First-principles data

K2HfCl2I4 (space group C2/m), -1.2% uniaxial strain along [001] by PBEsol (remark: without LO-TO splitting) -> maximum zone-center phonon frequency (no LO-TO splitting) 291 cm-1
α-PbO2-type tin dioxide, +3.6% shear strain between [010] and [100] by PBEsol (remark: without LO-TO splitting) -> maximum zone-center phonon frequency (no LO-TO splitting) 718 cm-1; vs experiment: unstrained SnO2 (rutile, P42/mnm): highest zone-centre phonon 782 cm⁻¹ (single crystal, B2g, Raman active)
indium bismuth oxide (InBiO2) (space group P63/mmc), -3.6% biaxial strain in the (11-20) plane by BEEF-vdW (remark: without LO-TO splitting) -> maximum zone-center phonon frequency (no LO-TO splitting) 531 cm-1
intermetallic Cd5Zn (space group P-6m2) by PBEsol (remark: without LO-TO splitting) -> maximum zone-center phonon frequency (no LO-TO splitting) 145 cm-1
Hg3Zn3Se5Te (space group P3m1) by PBEsol (remark: without LO-TO splitting) -> maximum zone-center phonon frequency (no LO-TO splitting) 224 cm-1
intermetallic TiPdCu2 (space group Pmmn) by PBEsol (remark: without LO-TO splitting) -> maximum zone-center phonon frequency (no LO-TO splitting) 261 cm-1
magnesium bismuth oxide (Mg4Bi2O) (space group I4/mmm) by HSE06 (remark: without LO-TO splitting) -> maximum zone-center phonon frequency (no LO-TO splitting) 365 cm-1
strontium vanadium palladium oxide (SrV2PdO8) (space group P-3) by PBEsol (remark: without LO-TO splitting) -> maximum zone-center phonon frequency (no LO-TO splitting) 943 cm-1
Sn2S3Te (space group P-3m1) by rVV10 (remark: without LO-TO splitting) -> maximum zone-center phonon frequency (no LO-TO splitting) 277 cm-1
Zr2Ge (space group P4/nmm) by PBEsol (remark: without LO-TO splitting) -> maximum zone-center phonon frequency (no LO-TO splitting) 253 cm-1
copper nitride (Cu3N) (space group Pm-3m), +2.25% biaxial strain in the (001) plane, other dimensions held by PBEsol (remark: without LO-TO splitting) -> maximum zone-center phonon frequency (no LO-TO splitting) 678 cm-1; vs experiment: Cu3N (cubic anti-ReO3, Pm-3m): highest zone-centre phonon 629.1 cm⁻¹ (film, FTIR reflectivity and transmissivity)
ruthenium zinc germanide (RuZn2Ge) (space group P63/mmc) by PBEsol (remark: without LO-TO splitting) -> maximum zone-center phonon frequency (no LO-TO splitting) 305 cm-1
Sr2Au2ZnSi5 (space group Amm2), +1% uniaxial strain along [100], other dimensions held by r2SCAN (remark: without LO-TO splitting) -> maximum zone-center phonon frequency (no LO-TO splitting) 348 cm-1
intermetallic Ti2Ni (space group I4/mmm), +2.4% biaxial strain in the (001) plane, other dimensions held by PBEsol (remark: without LO-TO splitting) -> maximum zone-center phonon frequency (no LO-TO splitting) 307 cm-1
ordered Mg0.75Zn0.25Se (space group Amm2) by PET-OMat-S (machine-learned potential) (remark: without LO-TO splitting) -> maximum zone-center phonon frequency (no LO-TO splitting) 311 cm-1
AcF2I (space group P-3m1), -1.6% uniaxial strain along [1-100] by r2SCAN+D3(BJ) (remark: without LO-TO splitting) -> maximum zone-center phonon frequency (no LO-TO splitting) 340 cm-1
Sn3Pb5O12 (space group P1), +0.5% biaxial strain in the (001) plane by r2SCAN (remark: without LO-TO splitting) -> maximum zone-center phonon frequency (no LO-TO splitting) 621 cm-1
copper cadmium gallium telluride (CuCd2GaTe4) (space group I-4) by r2SCAN (remark: without LO-TO splitting) -> maximum zone-center phonon frequency (no LO-TO splitting) 203 cm-1
intermetallic Cu3ZnGa2 (space group P4/mmm) by PBEsol (remark: without LO-TO splitting) -> maximum zone-center phonon frequency (no LO-TO splitting) 198 cm-1
Ta4W2Mo3 (space group P-3m1) by PET-MAD-S 1.6 (machine-learned potential) (remark: without LO-TO splitting) -> maximum zone-center phonon frequency (no LO-TO splitting) 204 cm-1
niobium tungsten oxide (Nb3WO8) (space group Pm-3m), +1.6% uniaxial strain along [111] by r2SCAN (remark: without LO-TO splitting) -> maximum zone-center phonon frequency (no LO-TO splitting) 553 cm-1
barium copper arsenide (BaCuAs) (space group P-6m2), on the lattice of BaCuP by PET-OMAD-S (machine-learned potential) (remark: without LO-TO splitting) -> maximum zone-center phonon frequency (no LO-TO splitting) 232 cm-1
cubic perovskite cesium magnesium chloride (space group Pm-3m) by r2SCAN (remark: without LO-TO splitting) -> maximum zone-center phonon frequency (no LO-TO splitting) 233 cm-1
PtS2Cl6 (space group P-1) by r2SCAN+D3(BJ) (remark: without LO-TO splitting) -> maximum zone-center phonon frequency (no LO-TO splitting) 490 cm-1
ordered ZrS0.5Se0.5Te (space group P3m1), -0.8% uniaxial strain along [11-20] by rVV10 (remark: without LO-TO splitting) -> maximum zone-center phonon frequency (no LO-TO splitting) 293 cm-1
ordered NaCd0.5Zn1.5Al0.5Ga0.5Se4 (space group P1), on the lattice of Na2CdZn3AlGaS8 by PBEsol (remark: without LO-TO splitting) -> maximum zone-center phonon frequency (no LO-TO splitting) 411 cm-1
YRuGe3 (space group I4mm) by PET-MAD-S 1.6 (machine-learned potential) (remark: without LO-TO splitting) -> maximum zone-center phonon frequency (no LO-TO splitting) 298 cm-1
intermetallic Ti3Rh2Pt (space group P4/mmm) by PET-MAD-S 1.6 (machine-learned potential) (remark: without LO-TO splitting) -> maximum zone-center phonon frequency (no LO-TO splitting) 258 cm-1
dinickel germanide (Ni2Ge) (space group P63/mmc), -0.5% biaxial strain in the (11-20) plane by HSE06 (remark: without LO-TO splitting) -> maximum zone-center phonon frequency (no LO-TO splitting) 299 cm-1
ordered BiSe0.5S0.5 (space group R3m) by r2SCAN (remark: without LO-TO splitting) -> maximum zone-center phonon frequency (no LO-TO splitting) 153 cm-1
intermetallic MgPd2Ag3 (space group P6/mmm) by HSE06 (remark: without LO-TO splitting) -> maximum zone-center phonon frequency (no LO-TO splitting) 274 cm-1
kesterite copper zinc germanium sulfide, +2% biaxial strain in the (100) plane by PET-OMAD-S+D3(BJ) (machine-learned potential) (remark: without LO-TO splitting) -> maximum zone-center phonon frequency (no LO-TO splitting) 370 cm-1